DFT results

With HSE06, we obtain for AuCl (P4_2/ncm, tetragonal) a calculated band gap of 2.71 eV.
Calculations on 18H-SiC (P3m1) with HSE06@PBE yield a calculated band gap of 2.95 eV. In experiments on SiC (phase not stated), the band gap is 3.26 eV.
Calculations on YScIn2N4 (Cm, monoclinic) (+3% shear strain between [001] and [010]) with HSE06 yield a calculated band gap of 2.12 eV.
Calculations on Ba4GeSeTe4 (R3m, rhombohedral) with PW91 yield a calculated band gap of 0.85 eV.
Calculations on rock-salt PbTe (Fm-3m) with HSE06 yield a calculated band gap of 1.01 eV. Experiment gives PbTe (Fm-3m) a band gap of 0.3 eV (rock-salt).
With PBE, we obtain for LaGaO3 (Imma, orthorhombic) (+1.5% uniaxial strain along [001]) a calculated band gap of 3.08 eV. In the lab, unstrained LaGaO3 (Pnma) shows a band gap of 4.4 eV.
Calculations on CsBa2Br5 (I4/mcm, tetragonal) with PBE yield a calculated band gap of 4.34 eV.
Calculations on NiAs-type BaO (+1% biaxial strain in the (0001) plane) with PBE0+SOC yield a calculated band gap of 4.49 eV. When unstrained BaO (rocksalt, Fm-3m) is measured, the band gap is 4.0 eV.
With PBEsol, we obtain for Zr2GeO6 (Immm, orthorhombic) a calculated band gap of 0.77 eV.
Calculations on rutile FeF2 (P4_2/mnm, tetragonal) (+0.5% uniaxial strain along [001]) with PBE yield a calculated band gap of 0.40 eV.
With PBE0@PBE, we obtain for BaPbZr2O6 (Amm2, orthorhombic) a calculated band gap of 5.89 eV.
Calculations on Al2PBr (R3m, rhombohedral) with GW (G0W0@PBEsol) yield a calculated band gap of 1.06 eV.
Calculations on SrCeO3 (P3m1, trigonal) with HSE06 yield a calculated band gap of 3.48 eV.
Calculations on Ni8CO (P4/mmm) (spins ferromagnetic) with r2SCAN yield a calculated band gap of 0.00 eV.
With HSE06@PBE, we obtain for β-Ga2O3 (C2/m, monoclinic) a calculated band gap of 4.02 eV. Experiment gives it a band gap of 4.9 eV (bulk).
Calculations on BaCdAsF (P4/nmm, tetragonal) (+3% uniaxial strain along [001]) with r2SCAN yield a calculated band gap of 1.45 eV.
With GLLB-SC, we obtain for YScGaN3 (P3m1, trigonal) a calculated band gap of 2.30 eV.
Calculations on CuGaS2 (P4/mmm, tetragonal) (-2.4% uniaxial strain along [001]) with LDA (VWN) yield a calculated band gap of 0.00 eV. When unstrained CuGaS2 (chalcopyrite, I-42d) is measured, the band gap is 2.38 eV (298 K).
With GW (G0W0@LDA), we obtain for h-BN (+0.5% uniaxial strain along [1-100]) a calculated band gap of 4.90 eV. In experiments on unstrained BN (hexagonal, P63/mmc), the band gap is 6.0 eV.
Calculations on ordered Mg0.5Cd0.25Zn0.25O (Pm, monoclinic) (-0.8% biaxial strain in the (001) plane) with HSE06@PBE yield a calculated band gap of 2.68 eV.
Calculations on TiSn3O8 (Pmmm, orthorhombic) with LDA yield a calculated band gap of 0.84 eV.
With LDA, we obtain for Li3Co4O4F3 (I4/mmm) (+2% biaxial strain in the (001) plane) a calculated band gap of 0.00 eV.
With r2SCAN, we obtain for YLaO3 (P3m1, trigonal) a calculated band gap of 4.48 eV.
Calculations on antifluorite Li2Te (Fm-3m) (-1.5% uniaxial strain along [001]) with GW (G0W0@PBE) yield a calculated band gap of 3.68 eV.